* delta-Ni₂Si: SevenNet-0 (machine-learned potential) volume 10.9 Å³/atom; vs expt.: volume 10.92 Å³/atom (diffraction)
* monoclinic SiO₂ (C2), (001) biaxial strain, ε∥ = +2%, ε⊥ = 0: DFT-PBE (remark: doubtful) energy relative to the unstrained cell 5.739 meV/atom
* half-Heusler TaFeSb (F4̄3m): MACE-MPA-0+D3(BJ) (machine-learned potential) bulk modulus 248 GPa
* orthorhombic ordered WGe₀.₆Si₁.₄ (Fmm2), biaxial ε∥ = +0.75%, (001) plane: DFT-PBEsol density of states within about 0.4 eV of the Fermi level 0.172 states/eV per atom
* monoclinic iron nickel boride FeNi₃B₄ (Pm): MACE-MPA-0 (machine-learned potential) bulk modulus 247 GPa
* FeCoNi (P3m1): DFT (LDA) net magnetic moment 1.40 μB/atom; vs expt.: Fe0.3333Co0.3333Ni0.3333 (alloy, Fm-3m): saturation moment per atom 1.7 μB (5 K, SQUID magnetometry)
* tetragonal Mn-Fe-Pt-Ni compound MnFePt₃Ni₃ (P4̄m2), with the lattice vectors of MnFeCo₃Ni₃: DFT-PBEsol calculated band gap 0.00 eV
* orthorhombic samarium cobalt tin arsenide Sm₃Co₄Sn₂As₂ (Immm): DFT-PBE volume 18.9 Å³/atom
* hexagonal tantalum ruthenium carbide TaRuC₂ (P6̄): MACE-MPA-0 (machine-learned potential) lowest optical phonon at the zone centre (negative if imaginary) -71.58 cm⁻¹
* In3PAs2 (P3m1): GFN1-xTB (tight binding) volume 27.5 Å³/atom
* monoclinic ordered TiW₀.₅Mo₀.₅Si₂ (Pm): DFT (LDA) volume 14.0 Å³/atom
* tetragonal hafnium tin oxide Hf₃SnO₈ (P4̄m2), P = 12 GPa: DFT-PBEsol calculated smallest direct gap 2.631 eV
* Pt7NiGeSi7 (Pm): r2SCAN+rVV10 volume 14.8 Å³/atom
* cassiterite (SnO₂), (110) biaxial strain, ε∥ = +2.4%, ε⊥ = 0: DFT-PBEsol energy relative to the unstrained cell 21.45 meV/atom, mean in-plane stress, positive in tension 11.40 GPa
* B2 SiRu: TPSS density of states within about 0.2 eV of the Fermi level 0.145 states/eV per atom
* trigonal ordered Si₀.₁₂₅Ge₀.₈₇₅ (P3m1): DFT (r2SCAN) (remark: doubtful: it includes the strain energy of another functional's geometry) formation energy 0.01 eV/atom